- B-type scandium oxide (#12), +4.5% uniaxial deformation along [001]: MACE-MPA-0 (machine-learned potential) volume 11.7 Å³ per atom [observed: unstrained Sc2O3 (Ia-3): volume 11.96 Å³/atom (diffraction)]
- Mg6SSe4Te (#156): HSE03 computed smallest direct gap 2.183 eV
- Sn4S2TeSe (#6), 1.5 GPa: PET-OMAD-S (machine-learned potential) volume 25.2 Å³ per atom
- YSc5GaN7 (#8): mBJ mean electron mass 0.39 electron masses
- lithium (#229): DFT (PBE) bulk modulus 14 GPa [observed: bulk modulus 11.5 GPa (compressibility)]
- TaNb2P3 (#71): PET-MAD-S 1.6 (machine-learned potential) (remark: without LO-TO splitting) top optical phonon 404 cm⁻¹
- SnZnO2 (#99): r2SCAN+rVV10 energy of formation -1.28 eV per atom
- wurtzite zinc sulfide (#186): DFT (r2SCAN) bulk modulus 80 GPa [observed: bulk modulus 76 GPa (single crystal)]
- GaSb (P4/mmm), at 6 GPa: PET-OMAD-S (machine-learned potential) volume 20.7 Å³ per atom
- elpasolite Cs2KInF6 (#225), sheared by +4.5% between the [110] and [001] axes: DFT (PBE) energy relative to the unstrained cell 1.540 meV/atom, shear stress 0.511 GPa
- Ga4P3As (#115): DFT (r2SCAN) computed smallest direct gap 1.799 eV
- anatase-type zirconia, (001) plane strained biaxially by +3%, remaining dimensions unchanged: DFT (PBEsol) static permittivity 21.6 [observed: unstrained ZrO2 (phase not stated): static permittivity 25]
- FeMn2CSn (#123), 2 GPa: DFT (PBEsol) net moment 0.67 μB per atom
- MgPb2TeO6 (Fm-3m), +0.75% biaxial strain in the (001) plane: B3LYP (remark: doubtful: the step to a band edge, which was taken from another method's bands, may not hold here) computed band gap 4.37 eV
- AgCuPdSn (#160): PET-OMat-S (machine-learned potential) energy of formation -0.15 eV per atom
- 2H-silver gallium oxide: DFT-LDA volume 11.7 Å³ per atom [observed: AgGaO2 (Pna21): volume 13.59 Å³/atom (293 K, diffraction)]